Simulation summary

- monoclinic NaLiZnSe₂ in C2/m, #12, (110) face, 11.4 Å film: HSE06 hybrid DFT calculated direct band gap 2.833 eV
- tetragonal TlAlPo₂ in I4/mcm, #140: HSE06 hybrid DFT calculated direct band gap 0.693 eV
- tetragonal AgBiOSe in P4/nmm, #129, (101) face, 3.7 Å film: HSEsol+SOC calculated direct band gap 1.488 eV
- monoclinic CdHg₄ZnS₆ in Cm, #8, (010) face, 12.2 Å film: HSE06 hybrid DFT calculated direct band gap 1.654 eV
- monoclinic Cs₂Tl₃Cl₅ in C2/m, #12, (100) face, 20.0 Å film: HISS calculated direct band gap 4.133 eV
- CuHg2BS4 in I-4: r2SCAN+rVV10 calculated direct band gap 0.459 eV
- KCNS, thin film exposing the (010) face, about 13 Å thick: HSE06@PBE calculated direct band gap 5.377 eV
- BaCuBi in I41md, (110) surface, 8.3 Å film: r2SCAN meta-GGA calculated direct band gap 0.540 eV
- monoclinic KNO₂ (potassium nitrite) in P2₁/c, #14: HSE06 hybrid DFT calculated direct band gap 4.711 eV
- tetragonal Mg₂ZnN₂ in I4/mmm, #139, (110) face, 6.6 Å film: HSE06 hybrid DFT calculated direct band gap 2.018 eV
- monoclinic Rb₂SnZn₂Te₄ in C2/m, #12, (010) face, 8.9 Å film: HISS+SOC calculated direct band gap 1.854 eV
- BaZnGe, thin film exposing the (112̄0) face, about 9 Å thick, with Sr for the outermost Ba: r2SCAN meta-GGA calculated direct band gap 0.291 eV
- rhombohedral Cd₂HgO₃ in R3̄m, #166, (112̄0) face, 6.8 Å film: r2SCAN meta-GGA calculated direct band gap 0.936 eV
- monoclinic CsAuTe₂Se in C2/c, #15, (110) face, 11.6 Å film: EV93 calculated direct band gap 0.729 eV
- trigonal GeS (germanium monosulfide) in P3m1, #156, atomically thin sheet, 1 layer: HSE06 hybrid DFT calculated direct band gap 3.513 eV [measured: bulk GeS (Pnma): smallest direct gap = 1.7 eV (single crystal, 20 K, photoreflectance)]
- rhombohedral Mg₂Cd₃S₄Se in R3m, #160: r2SCAN meta-GGA calculated direct band gap 1.665 eV
- α-lead dioxide, (010) face, 14.8 Å film: HSE12s calculated direct band gap 1.249 eV
- orthorhombic MgHg₂S₃ in Imm2, #44, (010) face, 18.4 Å film: r2SCAN meta-GGA calculated direct band gap 1.274 eV
- rhombohedral Ga₂SnI₆ in R3, #146, atomically thin sheet, 4 layers: HISS calculated direct band gap 3.030 eV, reciprocal of the direction-averaged inverse hole effective mass 5.678 m₀
- wolframite-type scandium tantalate, (110) face, 11.0 Å film: r2SCAN meta-GGA calculated direct band gap 3.806 eV
- CdZnO2 in Pna21, (100) surface, 5.9 Å film: r2SCAN+rVV10 calculated direct band gap 1.064 eV
- LiAlSi2O6 in C2/c, (001) surface, 9.8 Å film: HSE06 hybrid DFT calculated direct band gap 5.040 eV
- tetragonal Cs₃Ag₂Cl₃Br₂ in I4/mmm, #139, (100) face, 10.2 Å film: BEEF-vdW calculated direct band gap 2.754 eV
- YLuO3 in R3c, (11-20) surface, 5.7 Å film: r2SCAN+D3(BJ) calculated direct band gap 4.013 eV